Bi1 Ge1 S4 Sb1 in #119; PET-OMat-S (machine-learned potential); cell volume per atom: 24.2 Å³/atom
NiAs-type nickel bismuthide, -2% axial strain in the [0001] direction; r2SCAN+SOC; cell volume per atom: 19.2 Å³/atom
Mo1 S2 Se2 W1 in #156, (0001) in-plane biaxial strain of -2.4%; PBE+D3(BJ); cell volume per atom: 17.8 Å³/atom
silicon in #206; MACE-MPA-0 (machine-learned potential); cell volume per atom: 18.4 Å³/atom; vs measured: volume = 18.26 Å³/atom (diffraction)
Nb1 P2 Ta1 in #187, P = 16 GPa; r2SCAN+rVV10; cell volume per atom: 14.7 Å³/atom
Al1 B1 N3 Y1 in #156; DFT (r2SCAN); cell volume per atom: 11.2 Å³/atom
CaF2-type cobalt disilicide, P = 15 GPa; DFT (PBE); cell volume per atom: 12.0 Å³/atom; vs measured: CoSi2 (Fm-3m) at ambient pressure: volume = 12.87 Å³/atom (diffraction)
Ge3 N8 Si3 in #6; DFT (r2SCAN); cell volume per atom: 11.4 Å³/atom
O5 Sn1 W1 in #31, P = 3 GPa; DFT (PBE); cell volume per atom: 14.4 Å³/atom
Nb1 O8 Ta1 Y2 in #5, -3% axial strain in the [010] direction; DFT (PBE); cell volume per atom: 12.2 Å³/atom
Ba1 O6 Sn1 Sr1 Zr1 in #216, -1.5% axial strain in the [001] direction; rigid-ion Morse (force field); cell volume per atom: 14.0 Å³/atom
Ge1 Mg2 O6 Si1 in #146, R3 site ordering, fraction of unlike pairs = 12%; MACE-MPA-0 (machine-learned potential); cell volume per atom: 9.8 Å³/atom
Bi1 S4 Sb1 Sn1 in #119; optB88-vdW; cell volume per atom: 26.7 Å³/atom
montroydite (mercury(II) oxide); PBE+D3(BJ); cell volume per atom: 16.9 Å³/atom; vs measured: volume = 16.07 Å³/atom (diffraction)
strontium magnesium molybdate in #87, +1.2% axial strain in the [100] direction; PET-OMat-S (machine-learned potential); cell volume per atom: 12.8 Å³/atom; vs measured: unstrained Sr2MgMoO6 (P-1): volume = 12.29 Å³/atom (diffraction)
Ge2 Li1 Na1 O10 Ta2 in #5, P = 8 GPa; DFT (PBEsol); cell volume per atom: 11.4 Å³/atom